Simulation summary

Formula & Space group & Functional & Cell volume per atom [Å³/atom] & expt. \\
\hline
CuNiPtTa & No. 119 & EAM (force field) & 13 & - \\
InAg3 & No. 69 & DFT-PBEsol & 18 & InAg3 (Pm-3m): volume 17.79 Å³/atom (diffraction) \\
ordered ZrIn0.5Ga0.5 & No. 123 & DFT-r2SCAN & 20 & - \\
ordered Li3As0.5P0.5 & No. 38 & DFT (LDA) & 15 & - \\